VMoN2 (P-3m1)
functional: DFT (PBEsol)
mean density of states in a window of roughly ±0.2 eV centred on E$_{F}$: 0.466 states/eV per atom
average Fermi velocity: 5.018 10⁵ m/s
direction-averaged Drude plasma frequency: 6.492 eV
intraband plasma energy for polarisation parallel to the basal plane: 6.917 eV
ω$_{p}$ ∥ c: 5.546 eV
mean ρ$_{0}$ × λ over crystal directions: 6.967 10⁻¹⁶ Ω m²

orthorhombic S (Cmcm), under 6 GPa pressure
functional: r2SCAN+D3(BJ)
lowest optical phonon frequency at Γ (imaginary shown as negative): 97.38 cm⁻¹

KIrSe2 (R-3m)
functional: DFT (PBEsol)
K$_{0}$: 62 GPa

monoclinic CdZn$_{2}$SeTe$_{2}$ (P2)
functional: Stillinger-Weber (force field)
remark: doubtful: it relaxed to a cell whose proportions differ from the given one's by over 8%
average volume per atom: 26.5 A^3/atom

hexagonal SrAgSn (P6$_{3}$/mmc)
functional: DFT (PBEsol)
remark: without LO-TO splitting
highest Γ-point phonon frequency: 151 cm⁻¹

trigonal In$_{2}$GaNAs$_{2}$ (P3m1)
functional: r2SCAN+SOC
mean density of states in a window of roughly ±0.2 eV centred on E$_{F}$: 0.078 states/eV per atom

rhombohedral MoRh (R-3m)
functional: RPA@r2SCAN
energy relative to the Pmma phase: 186.6 meV/atom

monoclinic Ba$_{2}$Ag$_{5}$LaSe$_{5}$S (Cm), +1% (010) biaxial strain, out-of-plane dimension fixed
functional: DFT (PBEsol)
lowest optical phonon frequency at Γ (imaginary shown as negative): 34.20 cm⁻¹

trigonal InGaTe$_{2}$ (P3m1), +2.4% (0001) biaxial strain, out-of-plane dimension fixed
functional: r2SCAN+D3(BJ)
ΔE vs. the undeformed cell: 9.454 meV/atom
mean biaxial stress (tension positive): 1.806 GPa

r-BN (R3m), under 1.5 GPa pressure
functional: rev-vdW-DF2
remark: without LO-TO splitting
highest Γ-point phonon frequency: 1352 cm⁻¹
lab value: BN (rhombohedral, ABC stacking, R3m) at ambient pressure: highest zone-centre phonon = 1366 cm⁻¹ (powder, Raman spectroscopy)

orthorhombic ZrNb$_{2}$Si$_{6}$ (C222)
functional: HSE06 hybrid DFT
calculated energy gap: 0.00 eV

rhombohedral CdO$_{2}$Sr (R$\bar{3}$m, rhombohedral)
functional: SCAN
calculated min. direct gap: 2.579 eV

LaIn2NC2 (P-3m1)
functional: r2SCAN meta-GGA
K$_{0}$: 128 GPa

Zn4Se3Te (Pmm2)
functional: BEEF-vdW
remark: doubtful: it relaxed to a cell whose proportions differ from the given one's by over 8%
E$_{form}$: -0.49 eV per atom

cubic Sc$_{4}$PSe$_{3}$ (Pm-3m), (111) in-plane biaxial strain of -2%
functional: PET-OMAD-S (machine-learned potential)
remark: without LO-TO splitting
highest Γ-point phonon frequency: 306 cm⁻¹

RbNaMg2As2 (P4mm)
functional: DFT (PBEsol)
average volume per atom: 26.3 A^3/atom